Simulation summary

When HfO2 (P42/nmc) is calculated with DFT-PBE, the V/N is 11.3 Å³ per atom. Measurements on HfO2 (P21/c) find a volume of 11.53 Å³/atom (diffraction).
We ran DFT-PBEsol on TaNb<sub>2</sub>P<sub>3</sub> (No. 139) (at 12 gigapascals) and found that its V/N is 15.0 Å³ per atom.
When Si<sub>7</sub>C<sub>3</sub> (No. 160) ((0001) plane strained biaxially by -0.75%) is calculated with MEAM (force field), the V/N is 13.9 Å³ per atom.
When Cs2Se (P63/mmc) (at 0.5 GPa) is calculated with PET-OMAD-S (machine-learned potential), the V/N is 37.9 Å³ per atom.